## Zn2SnTe3 in I4/mmm, no. 139
GGA-PBE results
density: 6.536 g/cm³
mean distance to the nearest neighbour: 2.899 Å
lattice constant a: 4.254 Å
lattice constant c: 17.75 Å
mean distance from the Zn site to its 6 nearest neighbours: 2.977 Å

## C15 CaPd2 in Fd-3m, at 8 GPa
revTPSS results
volume: 17.4 Å³/atom

## ordered Ge0.5Sn0.5TaC in P3m1, no. 156, (0001) plane strained biaxially by -0.5%
DFT-LDA results
lattice constant a: 3.341 Å
lattice constant c: 10.10 Å
density: 9.820 g/cm³
mean distance to the nearest neighbour: 2.151 Å
shortest distance from C to its first shell of neighbours: 2.014 Å
longest distance from C to its first shell of neighbours: 2.112 Å

## Sc2YLaO6 in P4/mmm, no. 123, at the lattice parameters of LaYAl2O6
HSEsol results
calculated smallest direct gap: 3.813 eV

## La2YLuO6 in P21/c, +3% biaxial strain in the (001) plane
GGA-PBE results
volume: 15.6 Å³/atom

## Ag7In3 in P3m1, -0.75% biaxial strain in the (0001) plane
LDA (VWN) results
calculated band gap: 0.00 eV

## argutite (GeO2)
GLLB-SC results
calculated smallest direct gap: 3.444 eV
experiment: band gap 4.68 eV (rutile, 10 K, optical absorption)

## BiP3Se2Te4 in Imm2, no. 44, P = 2 GPa
vdW-DF-C09 results
density of states within about 0.2 eV of the Fermi level: 0.533 states/eV per atom

## FeSe in Cmme, no. 67, +3% uniaxial deformation along [010], cell otherwise fixed
r²SCAN+rVV10 results
net magnetic moment: 0.00 μB/atom

## ordered Sn0.5GeSi1.5N4 in C2/m, no. 12
PET-OMat-S (machine-learned potential) results
volume: 9.9 Å³/atom

## ZrSi2GeO8 in P-1, no. 2
GGA-PBEsol results
formation energy: -2.62 eV/atom

## forsterite (Mg2SiO4) in Pnma, no. 62, uniaxial strain ε = -1.5% along [100]
GGA-PBEsol results
hole mass (harmonic mean over directions): 2.056 m_e
energy relative to the unstrained cell: 1.361 meV/atom
uniaxial stress, positive in tension: -2.561 GPa

## ordered W0.5Mo0.5STe in Cm, no. 8, (100) plane strained biaxially by -0.75%
r²SCAN results
calculated band gap: 1.10 eV

## Al2Ga4PAs5 in P3m1, no. 156
GGA-PBEsol results
formation energy: -0.35 eV/atom

## NbP in Fm-3m, no. 225
WC results
calculated band gap: 0.00 eV
experiment: NbP (non-centrosymmetric tetragonal, I41md): band gap 0 eV (metallic, no gap)

## ordered W0.5Mo0.5GeSi in Cm, no. 8
GGA-PBE results
shortest distance from Mo to its first shell of neighbours: 2.596 Å
longest distance from Mo to its first shell of neighbours: 2.758 Å